Within hybrid DFT (HSE06), Mg5Se4Te (space group I-4m2) is found to have a theoretical bandgap of 2.78 eV.
Within hybrid DFT (HSE06), the (010) surface of Ca5LaN4 (space group C2/m) (7.2 Å film) is found to have a theoretical bandgap of 0.00 eV.
Within hybrid DFT (HSE06), MgZn3W4O16 (space group C2) is found to have a theoretical bandgap of 4.56 eV.
Within MS-B86bl, the (0001) surface of EuCd2Sb2 (space group P-3m1) (14.9 Å film) is found to have a theoretical bandgap of 0.00 eV. As measured, bulk EuCd2Sb2 (P-3m1) has a band gap of 0.52 eV (4 K, infrared transmission edge).
The (101) surface of Ca4AlSn3 (space group I4/mcm) (8.0 Å film) was studied in hybrid DFT (HSE06), where its theoretical bandgap equals 0.00 eV.
A sheet of WMoS3Se (space group Pm) (2 layers) was studied in rev-vdW-DF2, where its theoretical bandgap equals 1.21 eV.
A (100) film of BaPtAuBi2 (about 10 Å thick (on the ordered crystal's own axes), with Sb for the outermost Bi) was studied in DFT (r2SCAN), where its theoretical bandgap equals 0.00 eV.
A (001)-oriented surface of SrBiBS4 (space group C2/m) (14.6 Å film) was studied in HSE12, where its theoretical bandgap equals 2.95 eV.